compound	symmetry	system	method	result	observed
V3Nb3Ir2	No. 155	-	WC	density of states N(E) averaged over approximately EF ± 0.2 eV 0.748 states/eV per atom	-
AgCu3Al4	No. 65	-	MACE-MPA-0 (machine-learned potential)	V/N 14 A^3/atom	-
ScNi5	Cmmm	-	r2SCAN+SOC	net spin moment 0.3 μB per atom	-
BaSr3Sn4O12	No. 123	-	MVS	hole eff. mass (directional harmonic avg.) 1.220 m_e	-
AgAlS2 (silver aluminium sulfide)	No. 156	under biaxial strain of +0.75% in the (11-20) plane	LDA	V/N 18 A^3/atom	unstrained AgAlS2 (P3m1): volume 18.14 Å³/atom (diffraction)
TiTaAl2	No. 10	-	LDA	density of states N(E) averaged over approximately EF ± 0.2 eV 0.898 states/eV per atom; Fermi-surface average of vF 2.924 10⁵ m/s	-
RbVF6	R-3m	-	r2SCAN	formation energy per atom -3.1 eV atom⁻¹	-
CdAlInGeSbAs3	P1	-	PBEsol	formation energy per atom -0.1 eV atom⁻¹	-
YAl2S3	No. 164	-	PET-OMat-S (machine-learned potential)	K0 66 GPa	-
Lu2WMo	No. 99	-	r2SCAN	formation energy per atom 0.1 eV atom⁻¹	-
SrSnO3	C2/m	-	r2SCAN	V/N 15 A^3/atom	SrSnO3 (Pnma): volume 13.13 Å³/atom (diffraction)
ZrIrCuAl	No. 216	-	mBEEF	formation energy per atom -0.7 eV atom⁻¹	-
GeIn4STe6	P-3m1	-	r2SCAN+rVV10	density of states N(E) averaged over approximately EF ± 0.4 eV 0.246 states/eV per atom	-
CaRu2GeAs	No. 107	under biaxial strain of +1% in the (100) plane	HSE06	V/N 18 A^3/atom	-
K3NaH2O2Cl2	Pm	-	HSE06	me* 0.46 m_e	-
BaRh2GeP	No. 107	-	PBEsol	basal-plane resistivity scaling figure of merit (ρ0λ) 17.01 10⁻¹⁶ Ω m²; ρλ figure of merit for c-axis transport 24.32 10⁻¹⁶ Ω m²; Poisson's ratio (Hill) 0.259; longitudinal sound velocity vl (polycrystalline) 4.518 km/s; isotropic aggregate VS 2.575 km/s; Debye temperature from elastic wave velocities 313.3 K	-